DFT results

ordered Ge0.5Si2.5N4 [Pm, no. 6], (010) in-plane biaxial strain of -0.5%
functional: HSE06@PBE
theoretical electronic band gap: 5.57 eV

TiWO5 [Amm2]
functional: MACE-MPA-0 (machine-learned potential)
remark: without LO-TO splitting
top zone-centre optical mode: 800 cm-1

chalcopyrite lithium indium selenide
functional: DFT (r2SCAN)
formation energy from the elements: -1.06 eV per atom

NiFe [R-3m, no. 166]
functional: DFT-PBEsol
remark: doubtful: it includes the strain energy of another functional's geometry
E − E(C2/m): 9.73 meV per atom

HfGeO4 (hafnium germanate) [Pmn21, no. 31], (001) in-plane biaxial strain of -0.8%
functional: PET-MAD-S 1.6 (machine-learned potential)
energy relative to the unstrained structure: 0.711 meV per atom
average in-plane stress (σxx + σyy)/2 (tensile > 0): -0.802 GPa

Cd3MnAs2I2 [P3m1, no. 156], uniaxial strain ε = +1% along [1-100]
functional: MACE-MPA-0 (machine-learned potential)
energy relative to the unstrained structure: -1.542 meV per atom
uniaxial stress (tension positive): 0.326 GPa

Bi2O3 (bismuth(III) oxide) [Fdd2, no. 43], (010) in-plane biaxial strain of +1%
functional: PET-MAD-S 1.6 (machine-learned potential)
V/N: 17.6 Å³/atom
observed: unstrained Bi2O3 (P-421c): volume = 16.91 Å³/atom (diffraction)

ordered AlP0.5As0.5 [R3m, no. 160], uniaxial strain ε = +1.5% along [0001]
functional: DFT-PBE
V/N: 22.4 Å³/atom

Sn2PtSe6 [P-3m1, no. 164]
functional: PBE+D3(BJ)
cell parameter a: 3.818 angstrom
lattice parameter c: 16.70 angstrom
density: 7.136 g/cm^3
average nearest-neighbor distance: 2.661 angstrom
shortest Sn–neighbor distance in the first coordination shell: 2.722 angstrom
longest Sn bond length in the first coordination shell: 2.727 angstrom

2H-tungsten disulfide [P63/mmc, no. 194]
functional: rVV10
remark: without LO-TO splitting
top zone-centre optical mode: 418 cm-1
observed: highest zone-centre phonon = 438 cm⁻¹ (at 300 K, by infrared reflectance, on a pressed pellet)

GaInAsSb [R3m, no. 160]
functional: PBE+D3(BJ)
N(E) within ~0.2 eV of EF: 0.117 states/eV per atom
shear modulus (VRH average): 22.71 GPa
VRH Young's modulus: 58.93 GPa
single-crystal elastic constant C11: 77.84 GPa
single-crystal elastic constant C12: 34.94 GPa
single-crystal elastic constant C13: 28.91 GPa

fcc gallium
functional: DFT (r2SCAN)
V/N: 17.8 Å³/atom
observed: Ga (Cmcm): volume = 18.63 Å³/atom (220 K, diffraction)